RbPO3 [Cc]
functional: HSE06
computed direct band gap: 6.77 eV
D_calc: 2.97 g/cm^3
energy above the convex hull of competing phases: 5 meV atom⁻¹

Cu4TiS4 [I-42m]
functional: HSE06
computed direct band gap: 2.80 eV
D_calc: 4.48 g/cm^3
energy above the convex hull of competing phases: -63 meV atom⁻¹

cubic potassium hexabromostannate [Fm-3m, No. 225]
functional: HSE06
computed direct band gap: 2.11 eV

tetragonal BiCu2O4 [I4_1/a, No. 88]
functional: r2SCAN+rVV10
computed direct band gap: 0.32 eV

Li2GeF6 [P-31m]
functional: r2SCAN
net magnetic moment μ: 0.0 μB/atom

trigonal I8La9Mn2 [P-3m1, No. 164]
functional: r2SCAN
highest magnetic moment on any atom: 3.04 μ_B
saturation magnetization: 0.00 T
modulus of the electron spin polarization P(E_F): 0.0 %

tetragonal CrH7Li2 [I4/mmm, No. 139]
functional: HSE06
computed direct band gap: 2.43 eV

hexagonal MoCl3 (molybdenum trichloride) [P6_3/mcm, No. 193]
functional: r2SCAN+U+rVV10
highest magnetic moment on any atom: 2.09 μ_B
saturation magnetization: 0.00 T
energy of the lowest non-ferromagnetic order relative to the ferromagnetic state: -145 meV per magnetic atom

Cu2NiF6 [P21/c]
functional: r2SCANh
highest magnetic moment on any atom: 1.73 μ_B
saturation magnetization: 0.00 T
energy of the lowest non-ferromagnetic order relative to the ferromagnetic state: -19 meV per magnetic atom

NaLaSe2 [I41/amd]
functional: r2SCAN
net magnetic moment μ: 0.0 μB/atom

hexagonal H3KMn [P6_3/mmc, No. 194]
functional: a test of r2SCAN's magnetic order (no splitting calculated)
average altermagnetic spin splitting (HSE06): 0.000 eV

monoclinic AgCd2CsP2 [C2/m, No. 12]
functional: r2SCAN+rVV10
B_0: 31 GPa

trigonal Be3F11Tl5 [P3m1, No. 156]
functional: r2SCAN+rVV10
D_calc: 6.58 g/cm^3
energy above the convex hull of competing phases: 39 meV atom⁻¹
cohesive energy E_c: 4.43 eV per atom

Na5Ir3O12 [R-3]
functional: r2SCAN
net magnetic moment μ: 0.1 μB/atom

rhombohedral HgSb2Te5Tl2 [R3m, No. 160], start: r²SCAN
functional: GW (G₀W₀@r2SCAN)
computed bandgap: 0.9 eV

Cr2CCl2 [P-3m1]
functional: r2SCAN
D_calc: 4.06 g/cm^3
energy above the convex hull of competing phases: 17 meV atom⁻¹
cohesive energy E_c: 4.26 eV per atom

NaCuHfSe3 [Pnma]
functional: HSE06
computed direct band gap: 1.11 eV
computed energy gap including spin-orbit interaction: 1.08 eV
experiment: NaCuHfSe3 (P21/m): band gap = 1.3 eV (powder, diffuse reflectance)

double perovskite lanthanum magnesium titanate
functional: DD-r2SCANH with spin-orbit coupling
DD-r2SCANH minimum direct gap minus fundamental gap: 0.00 eV

monoclinic F7MnTi [C2/c, No. 15]
functional: r2SCAN+U
remark: the magnetic order is undecided
highest magnetic moment on any atom: 3.30 μ_B
saturation magnetization: 0.00 T
energy of the lowest non-ferromagnetic order relative to the ferromagnetic state: -0.4 meV per magnetic atom

monoclinic Au2PbS2 [P2_1/c, No. 14]
functional: HSE06
computed bandgap: 1.9 eV

Li7Sn2 [P-3m1]
functional: the RPA on formation and cohesion (on PBEsol's orbitals)
remark: from white Sn
formation energy from exact exchange plus RPA correlation (EXX+RPA): -0.42 eV per atom
experiment: Li7Sn2 (Cmmm): formation enthalpy = -360.9 kJ/mol (powder, calorimetry)

trigonal CuSe2Y [P3m1, No. 156]
functional: r2SCAN+rVV10
net magnetic moment μ: 0.0 μB/atom

double perovskite La2MgMnO6
functional: PBE
D_calc: 6.28 g/cm^3
energy above the convex hull of competing phases: -64 meV atom⁻¹
cohesive energy E_c: 6.12 eV per atom

RbKZrF6 [R3]
functional: r2SCAN
mean atomic volume: 21 A^3/atom